Computed values

Formula & Symmetry & System & Functional & Result & measured \\
\hline
LaCo4Ni3O12 & Im-3, no. 204 & - & PBE+U & mean atomic volume 10 Å3/atom & - \\
Zn2SSe & P3m1 & +1% biaxial strain in the (0001) plane & Stillinger-Weber (force field) & mean atomic volume 22 Å3/atom & - \\
In3Ga2AlSb6 & P3m1, no. 156 & P3m1 chemical order, 12% hetero-pairs & MACE-MPA-0 (machine-learned potential) & mean atomic volume 33 Å3/atom & - \\
Re2SSe3 & P3m1 & - & PBE+D3(BJ) & volumetric mass density 9.631 g/cm³; average nearest-neighbor distance 2.482 Å; lattice parameter along the a axis 3.180 Å; unit cell dimension c 12.63 Å; average distance from the Re site to its 6 nearest neighbors 2.502 Å & - \\
ZrSi3C2Ge2 & P3m1, no. 156 & - & rVV10 & mean atomic volume 16 Å3/atom & - \\
YSc2GaN4 & I-4m2 & - & DFT-PBE & reciprocal of the direction-averaged inverse hole effective mass 0.303 m_e & - \\
In4GaPSb4 & Cm & - & DFT-r2SCAN & average distance from the P site to its 4 nearest neighbors 2.561 Å & - \\
MgPbO2 & P4mm & on the lattice of MgSnO2 & rev-vdW-DF2 & average nearest-neighbor distance 2.126 Å; average distance from the Pb site to its 4 nearest neighbors 2.315 Å & - \\
Ga2PAs & Pmn21 & +2% biaxial strain in the (001) plane, other dimensions held & GW (G0W0@PBE) & computed bandgap 1.5 eV & unstrained Ga2PAs (alloy, F-43m): band gap = 2.0 eV (300 K) \\
CdSnHg2S4 & Pmmm, no. 47 & - & DFT-r2SCAN & lattice parameter along the a axis 3.945 Å; lattice constant b 5.567 Å; unit cell dimension c 7.867 Å; volumetric mass density 7.308 g/cm³; average nearest-neighbor distance 2.760 Å & - \\
Mg2GeO2Se2 & Cm, no. 8 & uniaxial [010] strain of -3% & PET-OMAD-S (machine-learned potential) & ΔE vs. the undeformed cell 4.240 meV per atom; applied uniaxial stress (σ > 0 for tension) -2.247 GPa & - \\
GeSi2N4 & P2_1/m, no. 11 & -3% biaxial strain parallel to (001) & PBE0@PBE & computed bandgap 6.0 eV & - \\
cubic double perovskite strontium chromium rhenium oxide & - & - & PBE+U & mean atomic volume 12 Å3/atom & - \\
VNbO4 & Cmmm, no. 65 & - & DFT-PBEsol & lattice parameter along the a axis 6.572 Å; lattice constant b 6.661 Å; unit cell dimension c 2.962 Å; volumetric mass density 5.324 g/cm³; average nearest-neighbor distance 1.979 Å; shortest Nb–neighbor distance in the first coordination shell 1.987 Å & - \\
VHI & P6_3/mmc, no. 194 & - & DFT-PBE & mean atomic volume 24 Å3/atom & - \\
TiO2 & P3221 & +2.4% biaxial strain in the (0001) plane & DFT-PBE & lattice parameter along the a axis 5.887 Å; unit cell dimension c 6.115 Å; volumetric mass density 2.168 g/cm³; average nearest-neighbor distance 1.826 Å; shortest Ti–neighbor distance in the first coordination shell 1.826 Å; maximum first-shell Ti–neighbour separation r_max 1.826 Å & unstrained TiO2 (rutile, P42/mnm): density = 4.25 g/cm³ (synthetic) \\